Computed values

Within PET-MAD-S 1.6 (machine-learned potential), trigonal Al3In3N5P (P3m1) ((0001) biaxial strain, ε = +0.75%) is found to have an energy relative to the unstrained cell of 1.360 meV/atom and a mean in-plane stress, positive in tension of 1.928 GPa. Within MACE-MPA-0 (machine-learned potential), Ti3NiSi4 (Pm) (-3% biaxial strain in the (100) plane) is found to have a volume of 13.6 Å³/atom. cubic C (carbon) (Fd-3m) was studied in GGA-PBEsol, where its hole mass (harmonic mean over directions) equals 0.341 m_e. Experiment gives C (Fd-3m) a hole mass of 1.1 m_e (diamond, single crystal, 1e+16 carriers per cm³, 300 K, type IIb, p-type, optical). Within PET-OMat-S (machine-learned potential), hexagonal FeMoSn (P63/mmc) is found to have a shear modulus (Hill average) of 37.99 GPa, a Young's modulus (Hill average) of 105.0 GPa, a Poisson's ratio (Hill average) of 0.382, a longitudinal speed of sound in a polycrystal of 4.574 km/s, a transverse speed of sound in a polycrystal of 2.000 km/s and an elastic Debye temperature of 268.2 K. Within PBE0+D3(BJ), rhombohedral Mg5S4Se (R3m) is found to have a theoretical smallest direct gap of 4.308 eV. Within GGA-PBEsol, tetragonal Ge5Si3Sn2 (I-4m2) ((100) biaxial strain, ε = +3%) is found to have a theoretical band gap of 0.00 eV. Within rSCAN, AlPb2TaO6 (Fm-3m) is found to have a mean electron effective mass of 0.28 m_e. Within GGA-PBE, cubic GeMo (P213) ((001) biaxial strain, ε = +2%) is found to have a density of states within about 0.2 eV of the Fermi level of 0.791 states/eV per atom, an energy relative to the unstrained cell of 14.22 meV/atom and a mean in-plane stress, positive in tension of 6.943 GPa. Within GGA-PBEsol, SnCd3Se2Te2 (C2/m) (+2% biaxial strain in the (001) plane, other dimensions held) (remark: doubtful) is found to have an energy relative to the unstrained cell of 7.296 meV/atom. tetragonal CdCoO4Pb2 (P4/mmm) was studied in rVV10 (remark: doubtful), where its formation energy equals -0.93 eV/atom. Within GFN1-xTB (tight binding), fcc metallic rhodium is found to have a bulk modulus of 194 GPa. Experiment gives Rh (Fm-3m) a bulk modulus of 269 GPa. trigonal Pt3Se10Sn2 (P-3m1) was studied in PBE+D3(BJ), where its density equals 8.120 g/cm³, its mean distance to the nearest neighbour equals 2.607 Å, its lattice constant a equals 3.798 Å, its lattice constant c equals 26.40 Å and its mean distance from the Sn site to its 6 nearest neighbours equals 2.724 Å. Within GGA-PBEsol, SrCaPbFeO6 (F-43m) (remark: doubtful: it includes the strain energy of another functional's geometry) is found to have a formation energy of -1.77 eV/atom. monoclinic Na2NiO4Si (Pc) was studied in PBE+U, where its net magnetic moment equals 0.25 μB/atom. alpha-quartz germanium oxide was studied in GGA-PBE, where its theoretical smallest direct gap equals 3.157 eV. Experimentally, it has a band gap of 6.6 eV (hexagonal, quartz type). monoclinic CMoNNb (C2) ((001) biaxial strain, ε = -3%) was studied in GGA-PBEsol, where its longest distance from C to its first shell of neighbours equals 2.254 Å and its strain normal to the (001) plane equals 2.130 %. Within GGA-PBE, orthorhombic Cu5HoNi (Pnma) is found to have a lattice constant a of 7.990 Å, a lattice constant b of 4.913 Å and a lattice constant c of 10.08 Å. hexagonal lanthanum(III) oxide (uniaxial [1-100] strain of -1%) was studied in GGA-PBE, where its lattice constant a equals 3.918 Å, its lattice constant c equals 6.202 Å, its density equals 6.508 g/cm³, its mean distance to the nearest neighbour equals 2.433 Å, its shortest distance from O to its first shell of neighbours equals 2.367 Å and its longest distance from O to its first shell of neighbours equals 2.764 Å. Measurements on La2O3 (P-3m1 lanthanum oxide) find a = 3.937, c = 6.132 Å (powder XRD). Measurements on unstrained La2O3 (hexagonal, P-3m1) find a density of 6.57 g/cm³ (theoretical density). Within GGA-PBE, high quartz (silicon dioxide) is found to have a volume of 14.0 Å³/atom. As measured, it has a volume of 13.23 Å³/atom (diffraction). rhombohedral lanthanum aluminum oxide ((0001) biaxial strain, ε = +2%) was studied in DFT-LDA (remark: without LO-TO splitting), where its highest zone-center phonon frequency equals 737 cm-1. Within r2SCAN+D3(BJ), SnSi3O8 (Immm) is found to have a static dielectric constant of 45.1. tetragonal BaO4RuSr (I4mm) (-4.5% (001) biaxial strain, out-of-plane dimension fixed) was studied in SevenNet-0 (machine-learned potential), where its energy relative to the unstrained cell equals 50.00 meV/atom and its mean in-plane stress, positive in tension equals -14.25 GPa. Pd6GeSi2 (P-6) was studied in rev-vdW-DF2, where its theoretical band gap equals 0.00 eV. monoclinic Ga3N6Sc2Y (C2) ((010) biaxial strain, ε = +1%) was studied in PET-OMat-S+D3(BJ) (machine-learned potential), where its volume equals 11.2 Å³/atom. Within DFT-LDA, α-titanium (uniaxial [1-100] strain of +0.5%) (remark: without LO-TO splitting) is found to have a highest zone-center phonon frequency of 203 cm-1. monoclinic Co5Pd2 (C2/m) was studied in LDA (VWN), where its density of states within about 0.2 eV of the Fermi level equals 1.069 states/eV per atom, its spin polarisation near the Fermi level equals -67.84 % and its largest spin moment on one atom equals 1.772 μB. rock-salt NbC (Fm-3m) was studied in PET-OMat-S (machine-learned potential), where its longitudinal speed of sound in a polycrystal equals 7.963 km/s, its transverse speed of sound in a polycrystal equals 4.434 km/s and its elastic Debye temperature equals 652.6 K. When NbC (Fm-3m) is measured, the Debye temperature is 790 K (calorimetric, T³ term of the low-temperature heat capacity). trigonal B5GaN3Sb3 (P3m1) (at 4.5 GPa) was studied in r2SCAN+rVV10, where its volume equals 11.8 Å³/atom. orthorhombic CoFePdRh (Pmmm) (using the FeCoPdNi cell parameters) was studied in GGA-PBE, where its density of states within about 0.2 eV of the Fermi level equals 1.028 states/eV per atom, its mean Fermi velocity equals 3.173 10⁵ m/s, its spin polarisation near the Fermi level equals 3.12 % and its largest spin moment on one atom equals 2.693 μB. cubic CIn4N3 (Pm-3m) was studied in TPSS, where its density of states within about 0.2 eV of the Fermi level equals 0.345 states/eV per atom. Within MACE-MPA-0 (machine-learned potential), tetragonal BaCaO6Ti2 (P4mm) ((001) biaxial strain, ε = +1.5%) is found to have an energy relative to the unstrained cell of 2.809 meV/atom and a mean in-plane stress, positive in tension of 2.743 GPa. In3Al2P2Sb3 (Imm2) was studied in GGA-PBE, where its density equals 4.620 g/cm³, its mean distance to the nearest neighbour equals 2.633 Å, its lattice constant a equals 4.358 Å, its lattice constant b equals 4.389 Å, its lattice constant c equals 31.04 Å and its mean distance from the P site to its 4 nearest neighbours equals 2.591 Å.